DFT results

Task: estimate the PBEsol+SOC result for HfAsS (Immm).
Answer: EPC constant λ 0.17, share of the total EPC constant due to the three lowest-frequency phonon branches 20 %, Tc 0.00 K, anisotropic Tc 0.00 K, γ (with electron-phonon mass enhancement) 0.99 mJ/(K² mol of formula units) and N_↑(EF) + N_↓(EF) 0.12 per eV per atom

Task: estimate the r²SCAN result for SrAu₅ (P6/mmm).
Answer: EPC constant λ 0.50, share of the total EPC constant due to the three lowest-frequency phonon branches 45 %, Tc 0.44 K, anisotropic Tc 0.48 K, McMillan Tc 0.50 K and Allen-Dynes superconducting critical temperature 0.51 K

Task: estimate the r²SCAN result for BaSrGa₂Ge₂ (P6₃/mmc).
Answer: EPC constant λ 1.11, share of the total EPC constant due to the three lowest-frequency phonon branches 56 %, Tc 6.5 K, anisotropic Tc 6.6 K, McMillan Tc 6.5 K and Allen-Dynes superconducting critical temperature 7.0 K

Q: What does r²SCAN give for ScAg₂Al (Fm3̄m)?
A: The EPC constant λ is 0.32, the share of the total EPC constant due to the three lowest-frequency phonon branches is 53 %, the Tc is 0.00 K, the anisotropic Tc is 0.00 K, the γ (with electron-phonon mass enhancement) is 4.8 mJ/(K² mol of formula units) and the N_↑(EF) + N_↓(EF) is 0.39 per eV per atom.

Task: estimate the PBEsol+SOC result for Y₃IrPt₂Sn₃ (P6̄2m).
Answer: EPC constant λ 0.28, share of the total EPC constant due to the three lowest-frequency phonon branches 24 %, Tc 0.00 K, anisotropic Tc 0.00 K, γ (with electron-phonon mass enhancement) 12 mJ/(K² mol of formula units) and N_↑(EF) + N_↓(EF) 0.46 per eV per atom

Task: estimate the PBEsol+SOC result for NbO-type WN.
Answer: EPC constant λ 0.53, share of the total EPC constant due to the three lowest-frequency phonon branches 27 %, Tc 2.2 K, anisotropic Tc 2.7 K, McMillan Tc 2.5 K and Allen-Dynes superconducting critical temperature 2.6 K

Q: What does PBEsol give for Co₂FeAl (P4/mmm)?
A: The electron-phonon mass enhancement parameter λ of minority-spin carriers is 0.10 and the minority-spin transport electron-phonon coupling constant is 0.12.

Q: What does r²SCAN give for LuIr2 (Fd-3m)?
A: The EPC constant λ is 0.43, the share of the total EPC constant due to the three lowest-frequency phonon branches is 21 %, the Tc is 0.30 K, the anisotropic Tc is 0.41 K, the McMillan Tc is 0.34 K and the Allen-Dynes superconducting critical temperature is 0.35 K.
Experimentally, it has a superconducting temperature of 2.47 K.

Task: estimate the PBEsol+SOC result for MgAu₂Ga (P6₃/mmc).
Answer: EPC constant λ 0.29, share of the total EPC constant due to the three lowest-frequency phonon branches 20 %, Tc 0.00 K, anisotropic Tc 0.00 K, γ (with electron-phonon mass enhancement) 2.7 mJ/(K² mol of formula units) and N_↑(EF) + N_↓(EF) 0.22 per eV per atom

Task: estimate the r²SCAN result for SmRhSn (P-62m).
Answer: EPC constant λ 0.85, share of the total EPC constant due to the three lowest-frequency phonon branches 26 %, Tc (superconducting, no 4f moments) 5.0 K, anisotropic-gap critical temperature with the 4f electrons treated as non-magnetic 6.1 K, McMillan superconducting critical temperature in the absence of 4f moments 5.3 K and Allen-Dynes superconducting critical temperature in the absence of 4f moments 5.5 K

Task: estimate the PBEsol+SOC result for CaAuSn (Imm2).
Answer: EPC constant λ 0.27, share of the total EPC constant due to the three lowest-frequency phonon branches 35 %, Tc 0.00 K, anisotropic Tc 0.00 K, γ (with electron-phonon mass enhancement) 2.7 mJ/(K² mol of formula units) and N_↑(EF) + N_↓(EF) 0.30 per eV per atom

Q: What does r²SCAN give for Ni₃In₂Se₂ (R3̄m)?
A: The EPC constant λ is 0.32, the share of the total EPC constant due to the three lowest-frequency phonon branches is 24 %, the Tc is 0.00 K, the anisotropic Tc is 0.00 K, the γ (with electron-phonon mass enhancement) is 12 mJ/(K² mol of formula units) and the N_↑(EF) + N_↓(EF) is 0.54 per eV per atom.

Task: estimate the r²SCAN result for Zr₂NiAsP (P6₃/mmc).
Answer: EPC constant λ 0.19, share of the total EPC constant due to the three lowest-frequency phonon branches 22 %, Tc 0.00 K, anisotropic Tc 0.00 K, γ (with electron-phonon mass enhancement) 2.3 mJ/(K² mol of formula units) and N_↑(EF) + N_↓(EF) 0.16 per eV per atom

Q: What does r²SCAN give for ZrNi2Si2 (I4/mmm)?
A: The EPC constant λ is 0.30, the share of the total EPC constant due to the three lowest-frequency phonon branches is 34 %, the Tc is 0.00 K, the anisotropic Tc is 0.00 K, the γ (with electron-phonon mass enhancement) is 7.7 mJ/(K² mol of formula units) and the N_↑(EF) + N_↓(EF) is 0.51 per eV per atom.

Task: estimate the r²SCAN result for YCu4Al (Cmmm).
Answer: EPC constant λ 0.33, share of the total EPC constant due to the three lowest-frequency phonon branches 30 %, Tc 0.00 K, anisotropic Tc 0.00 K, γ (with electron-phonon mass enhancement) 8.7 mJ/(K² mol of formula units) and N_↑(EF) + N_↓(EF) 0.46 per eV per atom

Task: estimate the r²SCAN result for NdNiC₂ (Amm2).
Answer: EPC constant λ 0.62, share of the total EPC constant due to the three lowest-frequency phonon branches 34 %, Tc (superconducting, no 4f moments) 5.3 K, anisotropic-gap critical temperature with the 4f electrons treated as non-magnetic 6.0 K, McMillan superconducting critical temperature in the absence of 4f moments 6.2 K and Allen-Dynes superconducting critical temperature in the absence of 4f moments 6.4 K